- trigonal RbLi₃O₂ (P3̄m1, no. 164): DFT (LDA) (remark: doubtful: it includes the strain energy of another functional's geometry) E_form -1.45 eV atom⁻¹
- orthorhombic InAlAsBi (Pmm2, no. 25), -2% biaxial strain in the (100) plane: RPBE energy relative to the unstrained structure 7.339 meV per atom, average in-plane stress (tensile positive) -1.788 GPa
- rhombohedral BiRuO₃ (R3m, no. 160): hybrid DFT (HSE06) maximum atom-resolved spin moment 0.626 μ_B
- Cs2NaAlCl6 (Fm-3m), -3% biaxial strain in the (001) plane, other dimensions held: PBE0@PBE theoretical lowest direct bandgap 6.480 eV
- InGaO3 (Cm), -0.8% biaxial strain in the (010) plane: HSE06+D4 theoretical band gap 3.16 eV; vs measured: unstrained InGaO3 (β-Ga2O3 type, C2/m): band gap = 3.3 eV (approximate)
- GaInAlN3 (Imm2): DFT (LDA) theoretical lowest direct bandgap 1.094 eV
- HfSSe (P3m1): PBE+D3(BJ) hole effective mass (harmonic mean over directions) 0.290 m₀
- columbite TiO₂: DFT (LDA) lattice parameter along the a axis 4.505 Å, b lattice parameter 5.445 Å, unit-cell edge length c 4.854 Å, crystal density 4.455 g cm⁻³, average nearest-neighbour interatomic distance 1.863 Å, minimum first-shell coordination distance d_min of O 1.863 Å; vs measured: a = 4.531, b = 5.501, c = 4.906 Å (powder, on the paper's own axes), density = 4350 kg/m³, or 4.35 g/cm³ (α-PbO2 type, orthorhombic, theoretical (X-ray) density)
- tetragonal Ba₃HfSnO₇ (I4mm, no. 107): DFT (PBEsol) (remark: doubtful) hole effective mass (harmonic mean over directions) 1.387 m₀
- galena (PbS) (Fm-3m), +0.5% biaxial strain in the (001) plane: DFT (PBE) (remark: without LO-TO splitting) highest phonon wavenumber at q = 0 (without LO–TO splitting) 51 cm⁻¹; vs measured: unstrained PbS (Fm-3m): highest zone-centre phonon = 65.04 cm⁻¹ (300 K, zone-centre TO phonon)
- trigonal V₂Sn₂S₇Se (P3m1, no. 156), +2% uniaxial strain along [11-20]: PBE+D3(BJ) atomic volume 20.0 Å³/atom
- cubic LiNi (Pm3̄m, no. 221), on the lattice of LiAu: DFT (PBE) theoretical band gap 0.00 eV
- cubic Mo₄FeS₈ (F4̄3m, no. 216), on the lattice of V4FeS8: DFT (PBEsol) near-Fermi-level density of states (DOS, window half-width ≈ 0.4 eV) 0.613 states/eV per atom, degree of spin polarisation around E_F -11.95 %, maximum atom-resolved spin moment 2.814 μ_B
- tetragonal La₂FeAlO₆ (P4/mmm, no. 123), at 8 GPa: DFT (PBEsol) atomic volume 10.5 Å³/atom
- hexagonal TaNbP₂ (P6̄m2, no. 187), at 8 GPa: DFT (r2SCAN) atomic volume 15.3 Å³/atom
- monoclinic NbTi₂VS₈ (P2/m, no. 10): DFT (PBEsol) crystal density 3.881 g cm⁻³, average nearest-neighbour interatomic distance 2.362 Å, lattice parameter along the a axis 5.315 Å, b lattice parameter 3.286 Å, unit-cell edge length c 12.15 Å, conventional unit cell angle β 90.57 deg
- orthorhombic V₃GeN (Cmcm, no. 63), at 7.5 GPa: DFT (r2SCAN) lattice parameter along the a axis 2.994 Å, b lattice parameter 9.854 Å, unit-cell edge length c 7.682 Å, crystal density 7.017 g cm⁻³, average nearest-neighbour interatomic distance 2.081 Å, minimum first-shell coordination distance d_min of Ge 2.513 Å
- InScO3 (R3c): DFT (LDA) theoretical lowest direct bandgap 2.753 eV
- WTe2, sheet: DFT (PBEsol) lattice parameter along the a axis 3.428 Å, b lattice parameter 6.240 Å, average nearest-neighbour interatomic distance 2.728 Å, thickness between the outermost atoms 4.158 Å
- rhombohedral Ru₄GeSi₃ (R3, no. 146), +1.5% uniaxial strain along [0001], other dimensions held: GW (G₀W₀@PBE) (remark: doubtful: the step to a band edge, which was taken from another method's bands, may not hold here) theoretical lowest direct bandgap 0.361 eV
- Ga2TeSe, sheet: DFT (PBEsol) effective mass of electrons 0.15 m₀
- Fe₂BiCl, sheet: vdW-DF-cx magnetization M 1.27 μ_B/atom
- Cu3Au-type MnPt₃: PET-OMat-S (machine-learned potential) (remark: without LO-TO splitting) highest phonon wavenumber at q = 0 (without LO–TO splitting) 196 cm⁻¹
- CdZn (Fd-3m): DFT (PBEsol) theoretical band gap 0.00 eV
- Ba2PCl (R-3m), +1.5% uniaxial strain along [1-100]: DFT (LDA) atomic volume 32.7 Å³/atom; vs measured: unstrained Ba2PCl (R-3m): volume = 35.15 Å³/atom (diffraction)
- tetragonal Fe₃Co₂Ni (P4/mmm, no. 123), +1.5% biaxial strain in the (001) plane: DFT (PBE) atomic volume 11.6 Å³/atom
- cubic SrRuO3 (Pm-3m): PBE+rVV10L near-Fermi-level density of states (DOS, window half-width ≈ 0.2 eV) 0.460 states/eV per atom, degree of spin polarisation around E_F -1.25 %, maximum atom-resolved spin moment 1.245 μ_B; vs measured: SrRuO3 (Pnma): ordered moment = 1.4 μB (for Ru, neutron powder diffraction)
- orthorhombic RuMnO₄ (Cmmm, no. 65): DFT (PBEsol) (remark: doubtful) near-Fermi-level density of states (DOS, window half-width ≈ 0.2 eV) 0.514 states/eV per atom, degree of spin polarisation around E_F 17.47 %, maximum atom-resolved spin moment 2.432 μ_B
- monoclinic PdAg₂Cu₃Sn₂ (Pm, no. 6): DFT (LDA) E_form -0.05 eV atom⁻¹
- cubic HfZr (Pm3̄m, no. 221), at 3 GPa: DFT (PBE) near-Fermi-level density of states (DOS, window half-width ≈ 0.2 eV) 1.738 states/eV per atom, average band velocity magnitude at E_F 3.912 10⁵ m/s, ΔH relative to P6̄m2 124.2 meV per atom
- monoclinic In₄TeSeS₂ (Pm, no. 6): DFT (LDA) (remark: doubtful: it includes the strain energy of another functional's geometry) E_form -0.49 eV atom⁻¹
- α-Cs₃Sb₂Cl₉ (P321, no. 150), at 6 GPa: DFT (PBEsol) effective mass of electrons 0.37 m₀